Computed values

compound	measured	theory	volume per atom [Å^3/atom]
CdCl2-type CoCl2	volume 21.09 Å³/atom (diffraction)	PBE+U	25.3
α-NbO2	volume 11.69 Å³/atom (diffraction)	PET-OMat (a learned potential that was trained on PBE), at its own relaxed structure and not DFT's	12.3